When Li3BiFe2O6 (C2/m) is calculated with r2SCAN meta-GGA, the largest spin moment on one atom is 4.060 μB. When a free-standing 2D crystal of manganous fluoride is calculated with r2SCAN meta-GGA, the net moment is 1.67 μB/atom. We ran r2SCAN meta-GGA on Sr2PbTiO6 (I4/m) and found that its energy of formation is -2.66 eV/atom. When In4AlNAs4 (Cm) is calculated with r2SCAN meta-GGA, the energy of formation is -0.30 eV/atom. We ran HSE06 hybrid DFT on Pb3F5I (Cmc21) (at 1.5 GPa) and found that its theoretical band gap is 4.16 eV. We ran PBE+D3(BJ) on Hf2S3Se (P3m1) and found that its bulk modulus is 38 GPa. When aluminium antimonide (F-43m) (+1% uniaxial strain along [111]) is calculated with DFT (PBEsol), the volume is 29.5 Å³/atom. In experiments on unstrained AlSb (F-43m), the volume is 28.86 Å³/atom (diffraction). When NiHI (P63/mmc) (+1.5% uniaxial strain along [0001]) is calculated with DFT (PBE) (remark: doubtful), the density of states within about 0.2 eV of the Fermi level is 0.486 states/eV per atom. When CdZnTe2 (R3m) (-1% biaxial strain in the (0001) plane) is calculated with PET-OMat-S (machine-learned potential), the volume is 32.4 Å³/atom. When rutile niobium(IV) oxide is calculated with PW91, the density of states within about 0.2 eV of the Fermi level is 0.506 states/eV per atom. When a sheet of Al4Se3S is calculated with DFT (PBE), the theoretical smallest direct gap is 2.162 eV. We ran PBEsol+D3 on MgCdSe2 (R3m) and found that its theoretical band gap is 1.44 eV. We ran PET-OMAD-S (machine-learned potential) on zinc silicon nitride (P3m1) (at 3 GPa) and found that its volume is 10.3 Å³/atom. When TiGeO4 (Pnc2) is calculated with SCAN, the mean electron mass is 1.44 m_e. We ran MACE-MPA-0 (machine-learned potential) on Ba2Sc4HfZrO12 (Pm) (at 8 GPa) and found that its volume is 12.5 Å³/atom. When Ru5Cu3 (Im-3m) (at 4 GPa) is calculated with DFT (PBEsol), the net moment is 0.37 μB/atom. We ran WC on In2GaAlO6 (P-6m2) (-0.75% biaxial strain in the (0001) plane) (remark: doubtful) and found that its hole mass (harmonic mean over directions) is 1.864 m_e. We ran PET-OMat-S (machine-learned potential) on Ga5Sc3N8 (P3m1) (remark: without LO-TO splitting) and found that its top optical phonon is 676 cm-1. We ran PBE+U on Ba2YMn3O7 (Pmmm) and found that its net moment is 1.05 μB/atom. When ZrTa2N3 (C2/m) (at 5 GPa) is calculated with DFT (PBE), the longest distance from Zr to its first shell of neighbours is 2.271 Å and the change in volume is -1.608 %. We ran PBE0@PBE on Ag3TaSb2O9 (P-3m1) and found that its theoretical smallest direct gap is 4.012 eV. When rock-salt titanium(III) nitride (Fm-3m) (+1.5% biaxial strain in the (001) plane) is calculated with r2SCAN meta-GGA, the density of states within about 0.2 eV of the Fermi level is 0.426 states/eV per atom, the mean Fermi velocity is 7.045 10⁵ m/s, the energy relative to the unstrained cell is 8.126 meV/atom and the mean in-plane stress, positive in tension is 9.245 GPa. When tetragonal lanthanum oxide chloride (P4/nmm) (+3% biaxial strain in the (001) plane, other dimensions held) is calculated with HSE06@PBE, the theoretical smallest direct gap is 6.801 eV. We ran DFT (PBE) on L12 PtAu3 and found that its density is 18.63 g/cm³, its mean distance to the nearest neighbour is 2.915 Å, its lattice constant a is 4.122 Å and its mean distance from the Au site to its 12 nearest neighbours is 2.915 Å.